Simulation summary

At the r²SCAN level, HgGa2TeS3 [No. 1] shows a r2SCAN gap without the coupling of 1.62 eV.

According to r²SCAN, YZnPO [No. 129] has a r2SCAN gap without the coupling of 1.62 eV.

According to r²SCAN, C16H8S4Se4 [No. 2] has a r2SCAN gap without the coupling of 2.71 eV.

According to r²SCAN, TlLa2ScO6 [No. 14] has a r2SCAN gap without the coupling of 3.20 eV.

According to r²SCAN, LuTiO3Br [No. 12] has a r2SCAN gap without the coupling of 3.10 eV.

At the r²SCAN level, Ba3Se2S [No. 15] shows a r2SCAN gap without the coupling of 2.39 eV.

At the r²SCAN level, LiSCN [No. 62] shows a r2SCAN gap without the coupling of 3.95 eV.

According to r²SCAN, SrLu2O4 [No. 227] has a r2SCAN gap without the coupling of 3.76 eV.

Experiment gives SiO2 (phase not stated) a band gap of 9.0 eV (indirect). At the r²SCAN level, SiO2 [No. 140] shows a r2SCAN gap without the coupling of 6.24 eV.

According to r²SCAN, PHSF2 [No. 14] has a r2SCAN gap without the coupling of 4.87 eV.

According to r²SCAN, antiperovskite Mg3BiN has a r2SCAN gap without the coupling of 1.12 eV.

At the r²SCAN level, Cs2CaGeCl6 [Fm-3m] shows a r2SCAN gap without the coupling of 4.10 eV.

According to r²SCAN, LaBi2O4I [No. 123] has a r2SCAN gap without the coupling of 1.59 eV.

Measurements on LaTa3O9 (perovskite) find a band gap of 3.87 eV. At the r²SCAN level, LaTa3O9 [No. 62] shows a r2SCAN gap without the coupling of 3.30 eV.

In the lab, IrSb2 (P21/c) shows a band gap of 0.98 eV (polycrystal, from high-temperature transport measurements). At the r²SCAN level, IrSb2 [P21/c] shows a r2SCAN gap without the coupling of 0.56 eV.

At the r²SCAN level, Cs3Ca2PaO6 [No. 12] shows a r2SCAN gap without the coupling of 3.25 eV.

According to r²SCAN, BiInSn2S5 [No. 36] has a r2SCAN gap without the coupling of 1.43 eV.

At the r²SCAN level, C6H4N2O6 [P21/c] shows a r2SCAN gap without the coupling of 2.38 eV.

As measured, AlH3 (R-3c) has an optical gap of 3.72 eV (powder, UV-vis diffuse reflectance absorption edge). At the r²SCAN level, gamma-AlH3 shows a r2SCAN gap without the coupling of 3.86 eV.

At the r²SCAN level, PbCuO2Cl [No. 63] shows a r2SCAN gap without the coupling of 0.77 eV.

At the r²SCAN level, TiTe5 [No. 8] shows a r2SCAN gap without the coupling of 0.21 eV.

At the r²SCAN level, BaSrTe2 [No. 166] shows a r2SCAN gap without the coupling of 1.99 eV.

According to r²SCAN, Tl2ThCl6 [No. 14] has a r2SCAN gap without the coupling of 4.47 eV.

At the r²SCAN level, KZnPO4 [No. 33] shows a r2SCAN gap without the coupling of 4.77 eV.